DFT results

Within HSE06 hybrid DFT, Si_P in monoclinic Al7PAs6 (Cm) (1 out of 5) is found to have a calculated widest band gap in the vicinity of the Fermi level of 1.889 eV and a calculated HOMO-LUMO gap of 0.000 eV.
Cu_Zn in trigonal NaLiZnO2 (P3m1) (1 out of 9) was studied in HSE06 hybrid DFT (remark: doubtful), where its calculated widest band gap in the vicinity of the Fermi level equals 2.841 eV.
Within HISS, triclinic ordered In0.5Ga0.5P0.75As0.25 (P1) is found to have a calculated widest band gap in the vicinity of the Fermi level of 1.605 eV and a calculated HOMO-LUMO gap of 1.605 eV.
Neutral v_Cl in tetragonal RbScF2Cl2 (P4/mmm) (24-site supercell) was studied in DFT (PBEsol), where its calculated widest band gap in the vicinity of the Fermi level equals 4.172 eV and its calculated HOMO-LUMO gap equals 0.125 eV.
W_Ge in wurtzite-stannite Cu2ZnGeS4 (1 out of 4) was studied in HSE06 hybrid DFT, where its calculated widest band gap in the vicinity of the Fermi level equals 1.329 eV, its calculated HOMO-LUMO gap equals 1.329 eV, its net magnetic moment of the simulation cell (spin only) equals 2 μ_B and its maximum local spin moment equals 1.162 μ_B. When undoped Cu2ZnGeS4 (wurtz-stannite, Pmn21) is measured, the band gap is 2.07 eV (indirect, E parallel to a, extrapolated to 0 K, polarised optical absorption).
S_Se in trigonal RbAg3Se2 (P-3m1) (1 out of 12) was studied in B3LYP, where its calculated widest band gap in the vicinity of the Fermi level equals 2.966 eV and its calculated HOMO-LUMO gap equals 2.966 eV.
Cr substituting for Sb in SnSb2Te4 (R-3m) (1 in 8) was studied in HSE06 hybrid DFT, where its calculated widest band gap in the vicinity of the Fermi level equals 0.349 eV, its calculated HOMO-LUMO gap equals 0.349 eV, its net magnetic moment of the simulation cell (spin only) equals 3 μ_B and its maximum local spin moment equals 3.550 μ_B.
Within DD-r2SCANH, neutral Va_Bi in α-PbBiVO5 (32-site supercell) (remark: doubtful) is found to have a calculated widest band gap in the vicinity of the Fermi level of 1.744 eV.
Au_Sb (5-fold site) in orthorhombic Sb2S3 (1 out of 16) was studied in TASK (remark: doubtful), where its calculated widest band gap in the vicinity of the Fermi level equals 0.969 eV. In experiments on undoped Sb2S3 (antimonite, Pnma), the band gap is 1.7 eV.
alpha-PbO2-type SnO2 (Pbcn) was studied in DD-RSH-CAM, where its calculated widest band gap in the vicinity of the Fermi level equals 4.476 eV and its calculated HOMO-LUMO gap equals 4.476 eV. When SnO2 (Pbcn) is measured, the band gap is 3.74 eV (film, optical transmission).
trigonal HfSn4S2Se8 (P3m1) was studied in vdW-DF-C09, where its calculated widest band gap in the vicinity of the Fermi level equals 0.481 eV and its calculated HOMO-LUMO gap equals 0.481 eV.
trigonal Cs2CoS2F (P-3m1) was studied in MS0, where its calculated widest band gap in the vicinity of the Fermi level equals 1.695 eV and its calculated HOMO-LUMO gap equals 1.695 eV.
Neutral v_H (2-fold site) in tetragonal K2AlH5 (P4/mmm) (32-site supercell) was studied in HSE06 hybrid DFT, where its calculated widest band gap in the vicinity of the Fermi level equals 1.207 eV, its calculated HOMO-LUMO gap equals 0.766 eV, its net magnetic moment of the simulation cell (spin only) equals 1 μ_B and its maximum local spin moment equals 0.023 μ_B.
beta-UCdO4 was studied in HSE06 hybrid DFT, where its calculated widest band gap in the vicinity of the Fermi level equals 3.871 eV and its calculated HOMO-LUMO gap equals 3.871 eV.
Within DD-RSH-CAM, Y_Sc in orthorhombic ScSbTe3 (Pnma) (Y doping level: 25%) is found to have a calculated widest band gap in the vicinity of the Fermi level of 1.083 eV and a calculated HOMO-LUMO gap of 1.083 eV.
Within r2SCAN+rVV10, Nb_Ge (6-fold site) in titanite-type CaGe2O5 (C2/c) (1 out of 8) is found to have a calculated widest band gap in the vicinity of the Fermi level of 3.230 eV and a calculated HOMO-LUMO gap of 0.366 eV.
monoclinic ordered Mg0.125Cd0.25Zn0.625O (Pm) was studied in DD-r2SCANH, where its calculated widest band gap in the vicinity of the Fermi level equals 2.538 eV and its calculated HOMO-LUMO gap equals 2.538 eV.
S_Se (site 4 of 5) in triclinic In2Se5 (P1) (1 out of 20) was studied in OFR2, where its calculated widest band gap in the vicinity of the Fermi level equals 1.195 eV and its calculated HOMO-LUMO gap equals 1.195 eV.
P_Ga (site 2 of 2) in monoclinic CaGa4O7 (C2/c) (1 out of 8) was studied in DD-PBE0, where its calculated widest band gap in the vicinity of the Fermi level equals 4.471 eV and its calculated HOMO-LUMO gap equals 4.471 eV.
Sc_Zn in sanmartinite (ZnWO4) (1 out of 4) was studied in HSE06 hybrid DFT, where its calculated widest band gap in the vicinity of the Fermi level equals 3.550 eV, its calculated HOMO-LUMO gap equals 0.947 eV, its net magnetic moment of the simulation cell (spin only) equals 1 μ_B and its maximum local spin moment equals 0.440 μ_B.
Al substituting for Bi in skippenite (Bi2Se2Te) (R-3m) (1 in 14) was studied in rVV10, where its calculated widest band gap in the vicinity of the Fermi level equals 0.658 eV and its calculated HOMO-LUMO gap equals 0.658 eV. In experiments on undoped Bi2Se2Te (alloy, R-3m), the band gap is 0.25 eV (ARPES at 10-80 K).
Al substituting for In in beta-InSe (P63/mmc) (1 in 16) was studied in r2SCAN+D3(BJ), where its calculated widest band gap in the vicinity of the Fermi level equals 0.986 eV and its calculated HOMO-LUMO gap equals 0.986 eV. In experiments on InSe (P63/mmc), the band gap is 1.34 eV (as the energy of the lowest free exciton, at 17 K, by optical absorption, on a single crystal).
Neutral v_Te (next to 3 Pb, 2 Sn and 1 Zn) in triclinic Pb4SnZnTe6 (P1) (36-site supercell) was studied in HSE06 hybrid DFT, where its calculated widest band gap in the vicinity of the Fermi level equals 0.310 eV and its calculated HOMO-LUMO gap equals 0.000 eV.
RbNa2Cu3P2 (R-3m) was studied in HSE06 hybrid DFT, where its calculated widest band gap in the vicinity of the Fermi level equals 1.319 eV and its calculated HOMO-LUMO gap equals 1.319 eV.
A neutral Cd-on-Hg antisite (site 1 of 3) in MgCdHg6S8 (P-42m) (32-atom cell) was studied in HSE06 hybrid DFT, where its calculated widest band gap in the vicinity of the Fermi level equals 1.144 eV and its calculated HOMO-LUMO gap equals 1.144 eV.
NaH2S2O4 (C2) was studied in DD-r2SCANH, where its calculated widest band gap in the vicinity of the Fermi level equals 7.546 eV and its calculated HOMO-LUMO gap equals 7.546 eV.
Within HSE06 hybrid DFT, a neutral Na vacancy (next to 2 F and 5 O) in Na2SVO4F3 (P-1) (44-atom cell) (remark: doubtful: the run may have ended in a false, metastable or unconverged electronic or spin state) is found to have a calculated widest band gap in the vicinity of the Fermi level of 1.971 eV, a calculated HOMO-LUMO gap of 0.000 eV and a maximum local spin moment of 1.541 μ_B.
Neutral F_i in trigonal RbLiSiF6 (P312) (27-site supercell) was studied in DD-r2SCANH (remark: doubtful), where its calculated widest band gap in the vicinity of the Fermi level equals 9.584 eV.
Within DFT (PBEsol), neutral v_Sr in monoclinic SrY2Te4 (P2/m) (28-site supercell) is found to have a calculated widest band gap in the vicinity of the Fermi level of 0.751 eV and a calculated HOMO-LUMO gap of 0.000 eV.
alpha-CuI2O6 was studied in HSE06 hybrid DFT (remark: doubtful), where its calculated widest band gap in the vicinity of the Fermi level equals 3.485 eV.
Within HSE06 hybrid DFT, Te_As in orthorhombic ordered AlP0.25As0.5Sb0.25 (Amm2) (1 out of 12) is found to have a calculated widest band gap in the vicinity of the Fermi level of 1.363 eV and a calculated HOMO-LUMO gap of 0.000 eV.
Within HSE06+D3(BJ), In substituting for Ga (site 2 of 2) in γ-GaSe (R3m) (1 in 14) is found to have a calculated widest band gap in the vicinity of the Fermi level of 1.788 eV and a calculated HOMO-LUMO gap of 1.788 eV. Experiment gives undoped GaSe (R3m) a band gap of 2.0 eV.